DFT results

crystal; space group; case; method; remark; result; experiment
NbWS4; P-6m2; neutral W interstitial, 24-atom cell, from the pure elements; PET-OMat-S (machine-learned potential); doubtful: it includes the strain energy of another functional's geometry; formation energy 0.14 eV; -
orthorhombic LiP₅; Pna2₁, no. 33; substitutional silicon impurity at the phosphorus site (site 5 of 5), 1 in 20; mBJ; -; "net spin moment of the cell 1 μB; largest spin moment on one atom 0.222 μB"; -
GeSiCSn; R3m; (11-20) surface, 5.6 Å film; optB86b-vdW; -; density of states within about 0.2 eV of the Fermi level 0.443 states/eV per atom; -
Li2AuGa; F-43m; Al substituting for Ga, 1 in 8; r2SCAN; -; "lattice constant a 6.163 Å; mean distance from the doped site to its 8 nearest neighbours 2.670 Å; change in volume per atom 0.006 %"; -
nisbite (NiSb₂); -; -; PBE; -; volume 21.6 Å³ per atom; volume 20.95 Å³/atom (diffraction)
β-Si₃N₄ (0001); -; 7.3 Å film; PBEsol; -; surface energy 2.91 J/m²; Si3N4 (phase not stated): mean surface energy 1.8 J/m² (clean powder surface)
rhombohedral GaAl₃O₆; R3, no. 146; substitutional silicon impurity at the aluminum site (site 1 of 3), 16.7% Si; mBJ; doubtful; net spin moment of the cell 1 μB; -
monoclinic CoGe (1 0 0); -; 17.1 Å film; PBE; doubtful: it includes the strain energy of another functional's geometry; surface energy 1.63 J/m²; -
hexagonal HfWN₂ (112̄0); P6̄m2, no. 187; 8.8 Å film; PBE; doubtful: it includes the strain energy of another functional's geometry; surface energy 2.39 J/m²; -
trigonal LuF₃ (112̄0); P3̄m1, no. 164; 5.8 Å film; WC; -; electron affinity 1.30 eV; -
hexagonal TiNbCN; P6̄m2, no. 187; neutral nitrogen vacancy (next to 1 Nb and 4 Ti), 36-atom cell, from the pure elements; AM05; doubtful: it includes the strain energy of another functional's geometry; formation energy 3.16 eV; -
trigonal SnPt₃S₂Se₆; P3m1, no. 156; -; PBE+D3(BJ); doubtful: it relaxed to a cell whose proportions differ from the given one's by over 8%; density of states within about 0.4 eV of the Fermi level 0.195 states/eV per atom; -
tetragonal Ti₂MnCo; P4/mmm, no. 123; -; MACE-MPA-0 (machine-learned potential); -; volume 13.0 Å³ per atom; -
Zr2Sc4VTe2; Amm2; -; PBE; -; density of states within about 0.4 eV of the Fermi level 0.847 states/eV per atom; -
SnPtS2Se2; C2/m; sheet, 1 layer; rev-vdW-DF2; -; cleavage energy 0.36 J/m²; -
AuCuSb2; P-3m1; (10-10) surface, 14.9 Å film; PBE+D3(BJ); -; work function 4.37 eV; -
TaNbTe8; P422; (100) surface, 6.5 Å film; PBE; doubtful: it includes the strain energy of another functional's geometry; surface energy 0.06 J/m²; -
hexagonal WMoSe₄; P6̄m2, no. 187; under +2.4% of biaxial strain in the (0001) plane; PBE+D3(BJ); -; "calculated widest gap near the Fermi level 0.699 eV; calculated gap between filled and empty levels 0.699 eV"; Mo0.5W0.5Se2 (monolayer, P63/mmc): optical gap 1.57 eV (monolayer, 300 K, photoluminescence)
trigonal Cd₂SSe; P3m1, no. 156; substitutional arsenic impurity at the selenium site, under -2.4% of biaxial strain in the (0001) plane, 11.1% As; RPBE; doubtful: the moment doesn't fit the electron count, so bands are partly filled on this k-mesh; "net spin moment of the cell 0.748 μB; largest spin moment on one atom 0.277 μB"; -
β-InSe; P6₃/mmc, no. 194; nanosheet, 1 layer; optB86b-vdW; doubtful: it includes the strain energy of another functional's geometry; formation energy -0.41 eV per atom; -
awaruite (Ni₃Fe); -; (1 1 1)-oriented surface, 8.1 Å film; SevenNet-l3i5 (machine-learned potential); -; surface energy 1.87 J/m²; -
cubic Sc₃AlN₄; Pm3̄m, no. 221; -; LDA; -; "shear modulus (Hill average) 177.1 GPa; Young's modulus (Hill average) 422.4 GPa; energy of mixing from ScN and AlN in the Fm-3m structure 123.5 meV/atom; Poisson's ratio (Hill average) 0.192; longitudinal speed of sound in a polycrystal 10.30 km/s; transverse speed of sound in a polycrystal 6.356 km/s"; -
Hg2SeTe; Pmc21; -; LDA; doubtful: it includes the strain energy of another functional's geometry; formation energy -0.15 eV per atom; -
BiSb₃O₄Br₄; -; substitutional lead impurity at the antimony site (site 2 of 2) in a sheet, 1 in 6; PBEsol; doubtful; work function 6.52 eV; -
tetragonal CoNi₂Si₆; I4/mmm, no. 139; -; r2SCAN; -; density of states within about 0.2 eV of the Fermi level 0.144 states/eV per atom; -
trigonal LaY₂Al₃O₉; P3̄m1, no. 164; -; PBE; -; formation energy -3.24 eV per atom; -
rhombohedral Sb₂Se₂Te; R3̄m, no. 166; nanosheet, 2 layers; r2SCAN+D4; doubtful: the k-points may have missed a band edge, or a crossing of bands; mean electron effective mass 0.11 electron masses; -
Pt3NiSi4; Pm; Sb substituting for Si (next to 2 Ni, 4 Pt and 2 Si), 25% Sb; PBEsol; -; "lattice constant a 5.699 Å; lattice constant b 3.623 Å; lattice constant c 5.978 Å; mean distance from the doped site to its 8 nearest neighbours 2.751 Å; change in volume per atom 9.041 %"; -
trigonal InGa₂AsSb₂; P3m1, no. 156; -; BLYP; -; density of states within about 0.4 eV of the Fermi level 0.076 states/eV per atom; -
orthorhombic Zn₃Cd₂S₄Te; Imm2, no. 44; -; PBEsol; -; "density 4.908 g/cm³; mean distance to the nearest neighbour 2.408 Å; lattice constant a 3.989 Å; lattice constant b 4.027 Å; lattice constant c 28.51 Å; mean distance from Zn to its 4 nearest neighbours 2.392 Å"; -
alpha-LiFeO2-type LiInO₂ (1 0 0); -; 10.8 Å film; PBEsol; -; "mean distance to the nearest neighbour 2.141 Å; distance between the film's outermost nuclei 8.890 Å; shortest distance between two atoms 2.105 Å"; -
Zr3Ga2; P4/mbm; (100) surface, 10.9 Å film; r2SCAN; doubtful: it includes the strain energy of another functional's geometry; surface energy 2.15 J/m²; -